DFT results

crystal; symmetry; case; functional; calculated band gap [eV]; measured
ZrSiS; P4/nmm; +0.8% uniaxial strain along [100]; HSE06; 0.00; unstrained ZrSiS (tetragonal layered, P4/nmm): band gap 0 eV (metallic, no gap)
Ga₂NAs; P3m1, No. 156; +1% biaxial strain in the (10-10) plane, other dimensions held; PBE+D3; 0.00; -